DFT results

LiNiSn2 (space group P-3m1) by MACE-MPA-0 (machine-learned potential) → elastic tensor component C$_{44}$ 26.10 GPa, ν$_{VRH}$ 0.265, longitudinal wave velocity of the polycrystalline aggregate 3.259 km s⁻¹, polycrystalline transverse sound velocity 1.843 km s⁻¹, Debye temperature derived from elastic moduli 223.1 K
AuCuAl$_2$O$_4$ (space group No. 187) by SevenNet-l3i5 (machine-learned potential) → elastic tensor component C$_{44}$ 31.76 GPa, ν$_{VRH}$ 0.330, longitudinal wave velocity of the polycrystalline aggregate 5.982 km s⁻¹, polycrystalline transverse sound velocity 3.016 km s⁻¹, Debye temperature derived from elastic moduli 454.3 K
L12 ScPd3 (space group Pm-3m) by DFT (LDA) → elastic tensor component C$_{44}$ 105.1 GPa, ν$_{VRH}$ 0.319, longitudinal wave velocity of the polycrystalline aggregate 5.365 km s⁻¹, polycrystalline transverse sound velocity 2.764 km s⁻¹, Debye temperature derived from elastic moduli 374.7 K
In2TeSe (space group R3m) by PET-OMAD-S+D3(BJ) (machine-learned potential) → elastic tensor component C$_{44}$ 12.36 GPa
alpha-GeTe (space group R3m) by PET-OMAD-S (machine-learned potential) → elastic tensor component C$_{44}$ 41.10 GPa, ν$_{VRH}$ 0.224, longitudinal wave velocity of the polycrystalline aggregate 3.467 km s⁻¹, polycrystalline transverse sound velocity 2.069 km s⁻¹, Debye temperature derived from elastic moduli 229.8 K [observed: Poisson's ratio 0.25 (rhombohedral, ceramic, 300 K, derived from ultrasonic sound velocities), longitudinal speed of sound 3.384 km/s (rhombohedral, ceramic, 300 K, ultrasonic flaw detector), transverse speed of sound 1.8 km/s (polycrystal, resonant ultrasound spectroscopy), Debye temperature 205 K (trigonal, distorted NaCl, calorimetric, three-dimensional Debye fit, 50 K to room temperature)]
AuCd3 (space group Pm-3m) by DFT (PBEsol) → elastic tensor component C$_{44}$ 10.91 GPa, ν$_{VRH}$ 0.431, longitudinal wave velocity of the polycrystalline aggregate 3.031 km s⁻¹, polycrystalline transverse sound velocity 1.057 km s⁻¹, Debye temperature derived from elastic moduli 133.7 K
Fe$_2$Co$_3$Ni$_3$ (space group No. 99) by PET-OMat-S (machine-learned potential) → elastic tensor component C$_{44}$ 130.7 GPa
Fe$_4$SnSi$_3$ (space group No. 146) by MACE-MPA-0 (machine-learned potential) → elastic tensor component C$_{44}$ 84.02 GPa
Hf$_3$Si$_3$N$_8$ (space group No. 146) by PET-MAD-S 1.6 (machine-learned potential) → elastic tensor component C$_{44}$ 77.48 GPa, ν$_{VRH}$ 0.276, longitudinal wave velocity of the polycrystalline aggregate 5.904 km s⁻¹, polycrystalline transverse sound velocity 3.284 km s⁻¹, Debye temperature derived from elastic moduli 481.2 K
K$_2$CuAsCl$_6$ (space group No. 225) by rev-vdW-DF2 → elastic tensor component C$_{44}$ 14.83 GPa, ν$_{VRH}$ 0.323, longitudinal wave velocity of the polycrystalline aggregate 4.467 km s⁻¹, polycrystalline transverse sound velocity 2.284 km s⁻¹, Debye temperature derived from elastic moduli 261.2 K
LiScO2 (space group P41212) by MACE-MPA-0 (machine-learned potential) → elastic tensor component C$_{44}$ 21.55 GPa, ν$_{VRH}$ 0.352
β-CoAl by DFT (PBE) → elastic tensor component C$_{44}$ 141.2 GPa, ν$_{VRH}$ 0.247, longitudinal wave velocity of the polycrystalline aggregate 7.280 km s⁻¹, polycrystalline transverse sound velocity 4.220 km s⁻¹, Debye temperature derived from elastic moduli 616.2 K [observed: Debye temperature 630 K (calorimetric, adiabatic low-temperature calorimetry)]
NbZrSi$_2$O$_8$ (space group No. 82) by MACE-MPA-0 (machine-learned potential) → elastic tensor component C$_{44}$ 87.52 GPa
MgZnSi$_2$O$_6$ (space group No. 146) by SevenNet-0 (machine-learned potential) → elastic tensor component C$_{44}$ 54.46 GPa, ν$_{VRH}$ 0.289, longitudinal wave velocity of the polycrystalline aggregate 8.221 km s⁻¹, polycrystalline transverse sound velocity 4.478 km s⁻¹, Debye temperature derived from elastic moduli 709.9 K
InGaAs$_2$ (space group No. 115), on the lattice of InGaSb2 by PET-OMat-S (machine-learned potential) → elastic tensor component C$_{44}$ 23.94 GPa, ν$_{VRH}$ 0.016, longitudinal wave velocity of the polycrystalline aggregate 3.242 km s⁻¹, polycrystalline transverse sound velocity 2.274 km s⁻¹, Debye temperature derived from elastic moduli 228.6 K
Fe$_3$Co$_4$Ni$_2$Si$_3$ (space group No. 164) by MACE-MPA-0 (machine-learned potential) → elastic tensor component C$_{44}$ 47.33 GPa, ν$_{VRH}$ 0.392, longitudinal wave velocity of the polycrystalline aggregate 6.112 km s⁻¹, polycrystalline transverse sound velocity 2.579 km s⁻¹, Debye temperature derived from elastic moduli 388.5 K